Simulation summary

| formula | space group | case | method | remark | result | lab value |
|---|---|---|---|---|---|---|
| InAlPSb | Pmm2 | - | HSE | - | volume per atom 27.0 Å³ per atom | - |
| BiSbOS₂ | P4/nmm | +3% biaxial strain in the (001) plane | LDA | - | volume per atom 20.8 Å³ per atom | - |
| LiGaS₂ | I4̄2d | on the lattice of LiInS2 | HISS | - | calculated lowest direct bandgap 4.087 eV | unstrained LiGaS2 (orthorhombic Pna21): band gap = 4.15 eV (single crystal, optical absorption) |
| ordered In₀.₄Ga₀.₂Al₀.₄N | Cm | - | r²SCAN | - | D_calc 5.640 g/cm3; avg. NN distance rNN 1.952 Å; a-axis length 17.03 Å; cell length b 3.262 Å; c 4.666 Å; β angle of the conventional unit cell 105.9 deg | - |
| ZrScRh₁₀ | C2/m | -1.5% uniaxial strain along [100] | HISS | - | average DOS within approximately ±0.4 eV of the Fermi level 0.648 states/eV per atom; total energy per atom referenced to zero strain 2.159 meV per atom; stress along the uniaxial loading direction (positive for tension) -3.368 GPa | - |
| pyrochlore La₂Hf₂O₇ | Fd3̄m | - | r²SCAN | - | static dielectric constant ε0 26.9 | La2Hf2O7 (pyrochlore, Fd-3m): static permittivity = 22 (298 K, approximate, 25 nm epitaxial film on Si(001), high frequency, C-V accumulation capacitance) |
| Cu₂SiS₃ | Cmc2₁ | +1% uniaxial strain along [100] | SG4 | - | volume per atom 17.1 Å³ per atom | - |
| Ga₂AlBP₄ | R3m | -1.5% biaxial strain in the (11-20) plane | r²SCAN | - | εzz (z normal to the (112̄0) plane) 0.939 % | - |
| B₂PSb | R3m | +1.5% biaxial strain in the (11-20) plane | HSE | - | calculated electronic band gap 0.82 eV | - |
| KC₂N₂I | C2/m | - | PBE0+SOC | - | calculated electronic band gap 6.08 eV | - |
| ordered In₀.₂₅Al₀.₇₅P | Pmm2 | - | AFQMC | - | cohesive energy 4.086 eV per atom | - |
| rutile TaO₂ | - | - | HSE | doubtful; without LO-TO splitting | ω_max(Γ) 793 1/cm | - |